With DFT (PBEsol), we obtain for BaCu2O2 (space group I41/amd) (+3% shear strain between [100] and [001]) (remark: without LO-TO splitting) an ω$_{max}$(Γ) of 611 cm⁻¹.
With DFT (PBEsol), we obtain for YGaN2 (space group P2/m) (on the lattice of ScGaN2) (remark: without LO-TO splitting) an ω$_{max}$(Γ) of 828 cm⁻¹.
Calculations on In$_{2}$BiSbS$_{6}$ (space group Pmn2$_{1}$) with hybrid DFT (HSE06) (remark: without LO-TO splitting) yield an ω$_{max}$(Γ) of 340 cm⁻¹.
Calculations on Ta3P5 (space group Cmcm) (+3% biaxial strain in the (010) plane, other dimensions held) with DFT (r2SCAN) (remark: without LO-TO splitting) yield an ω$_{max}$(Γ) of 406 cm⁻¹.
With GFN1-xTB (tight binding), we obtain for wurtzite BP (+2.25% biaxial (11$\bar{2}$0) strain at constant perpendicular cell length) (remark: without LO-TO splitting) an ω$_{max}$(Γ) of 763 cm⁻¹. As measured, unstrained BP (zinc blende, F-43m) has a highest zone-centre phonon of 794 cm⁻¹ (300 K, Raman scattering).
Calculations on C$_{5}$H$_{3}$ClN$_{2}$O$_{2}$ (space group P1) (P = 2 GPa) with HSE06+D3(BJ) (remark: without LO-TO splitting) yield an ω$_{max}$(Γ) of 3262 cm⁻¹.
With DFT (r2SCAN), we obtain for Ag$_{3}$PSe$_{4}$ (space group P$\bar{4}$3m) (remark: without LO-TO splitting) an ω$_{max}$(Γ) of 364 cm⁻¹.
With GFN1-xTB (tight binding), we obtain for In5PAs3Sb (space group Imm2) (remark: without LO-TO splitting) an ω$_{max}$(Γ) of 324 cm⁻¹.
Calculations on Ti3Mo2Ge3C8 (space group P3m1) with PET-OMAD-S (machine-learned potential) (remark: without LO-TO splitting) yield an ω$_{max}$(Γ) of 704 cm⁻¹.
With HSEsol, we obtain for HfAg2Au (space group I4/mmm) (remark: without LO-TO splitting) an ω$_{max}$(Γ) of 171 cm⁻¹.
With hybrid DFT (HSE06), we obtain for Na2ScO6Br (space group R-3) (remark: without LO-TO splitting) an ω$_{max}$(Γ) of 812 cm⁻¹.
Calculations on MgBeCd$_{4}$Se$_{2}$Te$_{4}$ (space group C2) with DFT (PBEsol) (remark: without LO-TO splitting) yield an ω$_{max}$(Γ) of 427 cm⁻¹.
With DFT (PBEsol), we obtain for Ag$_{2}$AcLaSe$_{4}$ (silver actinium lanthanum selenide) (space group P2/m) (remark: without LO-TO splitting) an ω$_{max}$(Γ) of 167 cm⁻¹.
Calculations on galena (PbS) (space group Fm$\bar{3}$m) (+2% isotropic strain within the (111) plane) with PET-OMAD-S (machine-learned potential) (remark: without LO-TO splitting) yield an ω$_{max}$(Γ) of 75 cm⁻¹. In the lab, unstrained PbS (Fm-3m) shows a highest zone-centre phonon of 65.04 cm⁻¹ (300 K, zone-centre TO phonon).
Calculations on PdPtH6 (space group R-3) with PET-MAD-S 1.6 (machine-learned potential) (remark: without LO-TO splitting) yield an ω$_{max}$(Γ) of 1911 cm⁻¹.
With DFT (PBEsol), we obtain for ZnMoS4 (space group P2/c) (remark: without LO-TO splitting) an ω$_{max}$(Γ) of 438 cm⁻¹.
Calculations on MgZn$_{4}$SeTe$_{4}$ (space group R3m) with DFT (r2SCAN) (remark: without LO-TO splitting) yield an ω$_{max}$(Γ) of 295 cm⁻¹.
With PET-MAD-S 1.6+D3(BJ) (machine-learned potential), we obtain for Zn$_{2}$PAt (space group I$\bar{4}$2d) (remark: without LO-TO splitting) an ω$_{max}$(Γ) of 397 cm⁻¹.
Calculations on AlPS$_{3}$Se (space group P1) with PET-OMat-S+D3(BJ) (machine-learned potential) (remark: without LO-TO splitting) yield an ω$_{max}$(Γ) of 527 cm⁻¹.
With Stillinger-Weber (force field), we obtain for Cd$_{4}$S$_{3}$Te (space group P3m1) (remark: without LO-TO splitting) an ω$_{max}$(Γ) of 369 cm⁻¹.
Calculations on full-Heusler TiFe2Ge (space group Fm-3m) (on the lattice of TiFe2Si) with DFT (LDA) (remark: without LO-TO splitting) yield an ω$_{max}$(Γ) of 332 cm⁻¹.
Calculations on K$_{2}$ThCu$_{2}$S$_{4}$ (potassium thorium copper sulfide) (space group C2/m) (P = 1.5 GPa) with PET-OMat-S+D3(BJ) (machine-learned potential) (remark: without LO-TO splitting) yield an ω$_{max}$(Γ) of 318 cm⁻¹.
With DFT (r2SCAN), we obtain for TaAsO (space group P2$_{1}$/c) (remark: without LO-TO splitting) an ω$_{max}$(Γ) of 625 cm⁻¹.
Calculations on V$_{3}$Mo$_{2}$ intermetallic (space group R$\bar{3}$m) (P = 3 GPa) with hybrid DFT (HSE06) (remark: without LO-TO splitting) yield an ω$_{max}$(Γ) of 289 cm⁻¹.
With PET-MAD-S 1.6 (machine-learned potential), we obtain for ZrNbSiC (space group P$\bar{6}$m2) (remark: without LO-TO splitting) an ω$_{max}$(Γ) of 582 cm⁻¹.
Calculations on Tl2HgSiSe4 (space group I-42m) (+3% biaxial strain in the (100) plane) with DFT (r2SCAN) (remark: without LO-TO splitting) yield an ω$_{max}$(Γ) of 393 cm⁻¹.
Calculations on MoV intermetallic (space group Pm$\bar{3}$m) with HSEsol (remark: without LO-TO splitting) yield an ω$_{max}$(Γ) of 316 cm⁻¹.
With DFT (r2SCAN), we obtain for BAl$_{3}$Sb$_{4}$ (space group R3m) (remark: without LO-TO splitting) an ω$_{max}$(Γ) of 542 cm⁻¹.
Calculations on η-AuSn$_{4}$ (space group Ccce) with MACE-MPA-0 (machine-learned potential) (remark: without LO-TO splitting) yield an ω$_{max}$(Γ) of 122 cm⁻¹.
Calculations on Sr2CdI6 (space group P-31m) (at 1.5 GPa) with rVV10 (remark: without LO-TO splitting) yield an ω$_{max}$(Γ) of 149 cm⁻¹.
With hybrid DFT (HSE06), we obtain for Ti$_{4}$PdHg intermetallic (space group P4/mmm) (keeping the Zr$_{4}$PdHg lattice) (remark: without LO-TO splitting) an ω$_{max}$(Γ) of 234 cm⁻¹.
With hybrid DFT (HSE06), we obtain for NaAgYInI6 (space group R3) (-1% biaxial strain in the (0001) plane) (remark: without LO-TO splitting) an ω$_{max}$(Γ) of 160 cm⁻¹.